[hybrid DFT (HSE06)] HfC2 (P6/mmm): V/N = 9 A^3/atom
[HSEsol] FeTi4 (I4/m), +1.6% (001) biaxial strain: V/N = 15 A^3/atom
[DFT (r2SCAN)] MoTi4C5 (I4/m): V/N = 10 A^3/atom
[MACE-MPA-0 (machine-learned potential)] Al4N2PAs (R3m): V/N = 16 A^3/atom
[DFT (PBEsol)] AgCs2SbCl6 double perovskite: V/N = 29 A^3/atom [experiment: volume = 30.32 Å³/atom (213 K, diffraction)]
[DFT (LDA)] CuGePTe (R3m): V/N = 22 A^3/atom
[hybrid DFT (HSE06)] HfZr2N (C2): V/N = 18 A^3/atom
[DFT (r2SCAN)] GaBNP (P3m1), pressurized to 6 GPa: V/N = 11 A^3/atom
[optB86b-vdW] Ir2ZrCa (P4/mmm): V/N = 19 A^3/atom
[DFT (r2SCAN)] InGa3PAs3 (P3m1): V/N = 23 A^3/atom
[r2SCAN+D4] Zn2Si (Fm-3m): V/N = 16 A^3/atom
[hybrid DFT (HSE06)] YWO4 (Cmmm), -2% biaxial strain in the (001) plane: V/N = 13 A^3/atom